Calculated properties

La2Au6Al (P-3m1), (11-20) surface, 6.3 Å film | r2SCAN meta-GGA | density of states N(E) averaged over approximately EF ± 0.2 eV 0.462 states/eV per atom
LaZn2As2, (10-11) film, about 10 Å thick (on the ordered crystal's own axes), with Ga for the outermost Zn | HSE06 hybrid DFT | density of states N(E) averaged over approximately EF ± 0.2 eV 0.176 states/eV per atom
Ti2CO (I41/amd), (110) surface, 9.0 Å film | SCAN+rVV10 | density of states N(E) averaged over approximately EF ± 0.2 eV 0.365 states/eV per atom
ZrTaRu (I4mm) | OFR2 | density of states N(E) averaged over approximately EF ± 0.2 eV 0.397 states/eV per atom | ⟨vF⟩ 5.633 10⁵ m/s
V2CrMn (Fm-3m), (110) surface, 8.1 Å film | HSE06 hybrid DFT | density of states N(E) averaged over approximately EF ± 0.2 eV 0.618 states/eV per atom
O'3-NiNaO₂ | DFT-LDA | density of states N(E) averaged over approximately EF ± 0.2 eV 0.248 states/eV per atom | ⟨vF⟩ 1.380 10⁵ m/s | spin polarization near EF 85.42 % | highest spin magnetic moment among all atomic sites 0.686 μ_B; vs experimental value: ordered moment = 1 μB (monoclinic Jahn-Teller distorted layered structure, powder, for Ni, neutron diffraction)
V-Mo compound V₁₀Mo (C2/m, monoclinic), (001) slab, 16.8 Å thick film | r2SCAN meta-GGA | density of states N(E) averaged over approximately EF ± 0.2 eV 1.450 states/eV per atom
Sr-La-Cu compound SrLa₂Cu₆ (P6/mmm, hexagonal), (101̄0) slab, 19.1 Å thick film | AM05 | density of states N(E) averaged over approximately EF ± 0.2 eV 0.720 states/eV per atom
YAl (Cmcm), (001) surface, 4.4 Å film | DFT-LDA | density of states N(E) averaged over approximately EF ± 0.2 eV 1.220 states/eV per atom
Y-Pd-Ag compound Y₃PdAg₂ (P4/mmm, tetragonal), (110) slab, 10.0 Å thick film | r2SCAN+SOC | density of states N(E) averaged over approximately EF ± 0.2 eV 0.783 states/eV per atom
IrCo2Al (P4/mmm), (110) surface, 9.2 Å film | r2SCAN meta-GGA | density of states N(E) averaged over approximately EF ± 0.2 eV 0.571 states/eV per atom | spin polarization near EF -41.29 % | highest spin magnetic moment among all atomic sites 1.834 μ_B
niobium titanium molybdenum carbide (Nb₂TiMoC₄) (I4̄m2, tetragonal) | r2SCAN+D3(BJ)-ATM | density of states N(E) averaged over approximately EF ± 0.2 eV 0.392 states/eV per atom
Ti-Fe-Rh compound TiFe₂Rh (F4̄3m, cubic) | WC | density of states N(E) averaged over approximately EF ± 0.2 eV 0.478 states/eV per atom | ⟨vF⟩ 2.753 10⁵ m/s | spin polarization near EF -44.79 % | highest spin magnetic moment among all atomic sites 2.878 μ_B
Pt-Cu-Sn compound Pt₄CuSn (C2/m, monoclinic), (100) slab, 8.8 Å thick film | DFT (PBEsol) | density of states N(E) averaged over approximately EF ± 0.2 eV 0.747 states/eV per atom
Ag-Al compound Ag₅Al, film with its surfaces parallel to the (101̄0) planes, film thickness ca. 9 Å, Miller–Bravais indices {11-20} in the hexagonal parent, Li substitution at the outermost Ag positions | vdW-DF3-opt1 (remark: doubtful) | density of states N(E) averaged over approximately EF ± 0.2 eV 0.333 states/eV per atom
tin selenide (Sn₂Se₃) (R3̄m, rhombohedral), 2D form, 1 ML | r2SCAN meta-GGA | density of states N(E) averaged over approximately EF ± 0.2 eV 0.339 states/eV per atom
Zr2V3Ir (P63/mmc), (10-10) surface, 8.9 Å film | DFT (PBEsol) | density of states N(E) averaged over approximately EF ± 0.2 eV 1.373 states/eV per atom
La-Pd-Ga-Al compound LaPdGaAl₂ (Imm2, orthorhombic), (010) slab, 8.7 Å thick film | HSE06 hybrid DFT | density of states N(E) averaged over approximately EF ± 0.2 eV 0.553 states/eV per atom
La-Zr-Cu compound LaZrCu (Cmcm, orthorhombic) | SOGGA | density of states N(E) averaged over approximately EF ± 0.2 eV 1.020 states/eV per atom
Sc-Zr-Ru-Co compound ScZrRuCo (P4mm, tetragonal) | DFT (PBEsol) | density of states N(E) averaged over approximately EF ± 0.2 eV 0.442 states/eV per atom | ⟨vF⟩ 3.437 10⁵ m/s | spin polarization near EF -4.86 % | Voigt–Reuss–Hill shear modulus 69.81 GPa | E_Hill 182.5 GPa | stiffness matrix element C11 290.0 GPa
Y-Pt-Sn compound YPtSn (P6̄2m, hexagonal) | r2SCAN+SOC | density of states N(E) averaged over approximately EF ± 0.2 eV 0.291 states/eV per atom
TaWMoSe6 (Cm) | DFT-LDA | density of states N(E) averaged over approximately EF ± 0.2 eV 0.393 states/eV per atom
Mn-Ir compound Mn₃Ir (Pm3̄m, cubic) | r2SCAN meta-GGA | density of states N(E) averaged over approximately EF ± 0.2 eV 0.947 states/eV per atom | spin polarization near EF -26.89 % | highest spin magnetic moment among all atomic sites 4.054 μ_B; vs experimental value: Mn3Ir (phase not stated): ordered moment = 2.6 μB (for Mn)
Ag-Cu compound Ag₂Cu₇ (I4/mmm, tetragonal), (001) slab, 15.2 Å thick film | HSE06 hybrid DFT | density of states N(E) averaged over approximately EF ± 0.2 eV 0.237 states/eV per atom